Computed values

1. Zr4MoCo [I422], on the lattice of Zr4FeCo: MS2 density of states within about 0.2 eV of the Fermi level 1.163 states/eV per atom
2. HoCoC [P42/mmc], at 2.5 GPa: r²SCAN volume 14.8 Å³ per atom
3. NbW5Mo [Fmm2], +2.25% biaxial strain in the (001) plane, other dimensions held: HSE06 theoretical band gap 0.00 eV
4. C6H10Br2N2Pt [P2_1/c], at 4 GPa: rVV10 hole mass (harmonic mean over directions) 1.952 m_e
5. YGeTaO6 [P4_2nm]: LDA (remark: doubtful: it includes the strain energy of another functional's geometry) energy of formation -2.98 eV per atom
6. C14H4F6N4 [P-1]: optPBE-vdW energy of formation -0.47 eV per atom
7. Hf2Co [I4/mcm]: HSE06 energy of formation -0.07 eV per atom
8. Cu2Sb-type MnAlGe [P4/nmm], -1.5% biaxial strain in the (001) plane: HSE06 density of states within about 0.2 eV of the Fermi level 0.332 states/eV per atom, spin polarisation near the Fermi level -23.05 %, largest spin moment on one atom 3.255 μB [observed: unstrained MnAlGe (P4/nmm): ordered moment 1.4 μB (powder, for Mn, neutron diffraction)]
9. TiRhCu2 [I4/mmm], +1.5% uniaxial strain along [100]: PBEsol density of states within about 0.2 eV of the Fermi level 0.416 states/eV per atom, mean Fermi velocity 3.841 10⁵ m/s, energy relative to the unstrained cell 1.004 meV/atom, uniaxial stress, positive in tension 1.927 GPa
10. TiMnO4 [P2_1/c], -1% biaxial strain in the (001) plane: SevenNet-0 (machine-learned potential) energy relative to the unstrained cell 1.773 meV/atom, mean in-plane stress, positive in tension -2.847 GPa
11. La3Sc3P2As3Sb [Cm]: HSE06 volume 25.4 Å³ per atom
12. PdNi2 [P-3m1], +1.5% biaxial strain in the (0001) plane: WC net moment 0.57 μB per atom
13. ScGaNb2O8 [P-1], +1.5% biaxial strain in the (010) plane: PBEsol volume 11.2 Å³ per atom
14. NbC [P6_3/mmc]: PBEsol+DMFT largest lasting moment of a d shell in the paramagnet 0.072 μB, largest instantaneous moment of a d shell 1.661 μB, mass enhancement of the quasiparticles 1.054
15. PdSi [P63/mmc], at 3 GPa: r²SCAN density of states within about 0.2 eV of the Fermi level 0.451 states/eV per atom, mean Fermi velocity 7.242 10⁵ m/s, shear modulus (Hill average) 34.32 GPa, Young's modulus (Hill average) 96.64 GPa, enthalpy relative to the Pnma structure 173.6 meV/atom, Poisson's ratio (Hill average) 0.408
16. COSe [R3m]: r²SCAN+D3(BJ) lowest optical phonon at the zone centre (negative if imaginary) 86.67 cm⁻¹
17. CoNi3Ge2 [P3m1]: PET-OMat-S (machine-learned potential) volume 11.8 Å³ per atom
18. BiAsSe2Te [R-3m]: PET-OMat-S+D3(BJ) (machine-learned potential) (remark: without LO-TO splitting) top optical phonon 205 cm⁻¹
19. LaAgSeSO8 [P3m1], +1.2% biaxial strain in the (0001) plane: PBEsol volume 15.7 Å³ per atom
20. Ba3Sc2Cr2As2O5 [I4/mmm], -2% biaxial strain in the (100) plane: PBEsol net moment 0.00 μB per atom
21. C6H2F4O2 [P2_1/c], at 2 GPa: r²SCAN+D3(BJ) theoretical smallest direct gap 3.330 eV
22. IrPd2 [I4/mmm], at 12 GPa: revTPSS theoretical band gap 0.00 eV
23. Li2PbSnS2Se2 [P-42m], P2 order with 67% unlike pairs: HLE16 (remark: doubtful) hole mass (harmonic mean over directions) 0.841 m_e
24. SrRuTeO6 [P312]: PBEsol bulk modulus 102 GPa
25. VSn2PtS8 [P2/m], -2.4% uniaxial strain along [100]: OFR2 net moment 0.08 μB per atom
26. Sn2ZnO2Cl2 [C2/m]: TASK mean electron mass 0.48 electron masses
27. Zr5Ge3 [P6_3/mcm]: mBEEF density of states within about 0.4 eV of the Fermi level 0.492 states/eV per atom
28. HgTeSe2 [C2/m]: r²SCAN+D3(BJ) (remark: without LO-TO splitting) top optical phonon 220 cm⁻¹
29. ZrCo2Al [P4/mmm], P4/mmm order with 67% unlike pairs: r²SCAN density of states within about 0.4 eV of the Fermi level 0.338 states/eV per atom, spin polarisation near the Fermi level 58.42 %, largest spin moment on one atom 0.891 μB
30. Cs3Na3As2 [P3m1]: MACE-MPA-0 (machine-learned potential) (remark: without LO-TO splitting) top optical phonon 194 cm⁻¹
31. NiGe2P3 [Cm]: AM05 theoretical band gap 0.00 eV
32. Ta2Hf3CrN6 [C2/m]: PBEsol density of states within about 0.4 eV of the Fermi level 0.393 states/eV per atom